Computed values

Q: What does r2SCAN+rVV10, at 300 K with vibrations give for ZnGa2SiAs4 (#121)?
A: The r2SCAN volume at room temperature including vibrational effects is 22.03 Å³/atom.

Task: estimate the r2SCAN, at 300 K with vibrations result for WPt2 (Immm).
Answer: r2SCAN volume at room temperature including vibrational effects 15.28 Å³/atom

As measured, CaZrO3 (Pnma) has a volume of 12.87 Å³/atom (diffraction).
Task: estimate the r2SCAN, at 300 K with vibrations result for orthorhombic calcium zirconate (#62).
Answer: r2SCAN volume at room temperature including vibrational effects 13.04 Å³/atom

Task: estimate the r2SCAN, at 300 K with vibrations result for Ti2In2N (titanium indium nitride) (#166).
Answer: r2SCAN volume at room temperature including vibrational effects 16.66 Å³/atom

Task: estimate the r2SCAN+rVV10, at 300 K with vibrations result for MgTi4N5 (Immm).
Answer: r2SCAN volume at room temperature including vibrational effects 9.58 Å³/atom

Q: What does r2SCAN, at 300 K with vibrations give for ZrTaN (zirconium tantalum nitride) (#129)?
A: The r2SCAN volume at room temperature including vibrational effects is 14.56 Å³/atom.

Task: estimate the r2SCAN+rVV10, at 300 K with vibrations result for Dy2NiSb4 (dysprosium nickel antimonide) (#115).
Answer: r2SCAN volume at room temperature including vibrational effects 24.63 Å³/atom

Task: estimate the r2SCAN, at 300 K with vibrations result for Mn2CrO4 (manganese chromium oxide) (#15).
Answer: r2SCAN volume at room temperature including vibrational effects 10.90 Å³/atom

Q: What does r2SCAN+rVV10, at 300 K with vibrations give for Y5BiTe5 (yttrium bismuth telluride) (#12)?
A: The r2SCAN volume at room temperature including vibrational effects is 31.97 Å³/atom.